| formula | symmetry | system | experiment | theory | remark | calculated lowest direct bandgap [eV] |
|---|---|---|---|---|---|---|
| matlockite-type BaFI | - | (100) facet, 9.2 Å thick film | - | PBEsol | - | 3.748 |
| MgCd4O5 | I4/mmm | (110) surface, 9.3 Å film | - | HSE06 | - | 1.650 |
| Cs$_{2}$SnTe$_{4}$Zn$_{2}$ | C2/m | (010) facet, 9.0 Å thick film | - | N12-SX | - | 1.741 |
| CsBi2F7 | Cmmm | (100) surface, 3.6 Å film | - | HSE06 | - | 5.224 |
| AsIn$_{2}$Sb | I$\bar{4}$2d | (110) facet, 13.4 Å thick film | InAs0.50Sb0.50 (alloy, zinc blende, F-43m): band gap 0.11 eV (film, 5 K, magneto-infrared transmission) | HSE06 | - | 1.088 |
| Bi$_{2}$Cs$_{5}$Cu | R$\bar{3}$m | (10$\bar{1}$0) facet, 5.6 Å thick film | - | HSEsol | doubtful: the gap is so narrow that the bands may be crossed or inverted | 0.089 |
| Cl$_{6}$LaRb$_{3}$ | C2/m | (010) facet, 12.0 Å thick film | - | HSE06 | - | 5.886 |
| CaO$_{6}$Sr$_{5}$ | C2/m | - | - | HSE06 | - | 4.950 |
| PPdS | Pbcn | sheet, 2 monolayers | bulk PPdS (Pbcn): optical gap 1.38 eV (single crystal, 298 K, optical transmission) | rVV10 | - | 1.117 |
| cubic I$_{6}$PdRb$_{2}$ | - | (111) facet, 6.4 Å thick film | - | LAK | - | 0.794 |
| Mg$_{3}$N$_{2}$ | R$\bar{3}$c | (11$\bar{2}$0) facet, 8.1 Å thick film | bulk Mg3N2 (anti-bixbyite, Ia-3): band gap 2.8 eV | r2SCAN | - | 0.758 |
| TeSe2 | C2 | sheet, 5 layers | - | HISS | - | 2.042 |
| In$_{2}$PSb | - | (110) film, thickness ~9 Å, N replacing the outermost P atoms | - | HISS | - | 1.349 |
| O$_{4}$WZn$_{2}$ | C2/c | (001) facet, 4.3 Å thick film | - | HISS | doubtful: the cells may differ in a second way, such as a distortion that only some of them made, so their differences needn't come from the stated change | 2.050 |
| CsCNSe | Pnma | - | - | EV93 | - | 4.197 |
| Zn3SeTe2 | Cc | (010) surface, 18.8 Å film | - | HISS+SOC | - | 2.480 |
| PtS$_{9}$SeSn$_{4}$ | Cm | sheet, 2 monolayers | - | TASK | - | 2.120 |
| AsBaBiCaCd | Cmc2$_{1}$ | (100) facet, 4.6 Å thick film | - | HSE06 | - | 1.305 |
| GaTaO4 | C2/m | (100) surface, 6.0 Å film | - | HSE03 | - | 2.989 |
| Ca$_{5}$Se$_{6}$Sr | C2/m | - | - | PBEsol | - | 2.600 |
| Cl$_{6}$IrMgRb | P312 | (11$\bar{2}$0) facet, 6.3 Å thick film | - | PBEsol | - | 0.789 |
| AgInP2Se6 | P-31c | sheet, 2 layers | - | HSE06+D3 | - | 1.965 |
| SrSnTeO6 | P312 | (11-20) surface, 10.7 Å film | - | HSE06 | - | 3.519 |
| Cs2NbSeCl5 | I4mm | (100) surface, 14.6 Å film | - | r2SCAN | - | 1.919 |